First-principles data

Within revTPSS, BaO₈SeV₂ (space group Pnma) is found to have an atomic volume of 14 Å³ per atom. In experiments on BaO8SeV2 (Pnma), the volume is 14.02 Å³/atom (296 K, diffraction).
SbF₃ (antimony trifluoride) (space group Ama2) was studied in r2SCAN-L, where its atomic volume equals 17 Å³ per atom. When SbF3 (Ama2) is measured, the volume is 16.76 Å³/atom (diffraction).
tetragonal lead titanate was studied in r2SCAN meta-GGA, where its atomic volume equals 13 Å³ per atom. Measurements on it find a volume of 12.68 Å³/atom (298 K, diffraction).
KLuW₂O₈ (potassium lutetium tungstate) (space group C2/c) was studied in r2SCANh, where its atomic volume equals 13 Å³ per atom. As measured, KLuW2O8 (C2/c) has a volume of 12.85 Å³/atom (293 K, diffraction).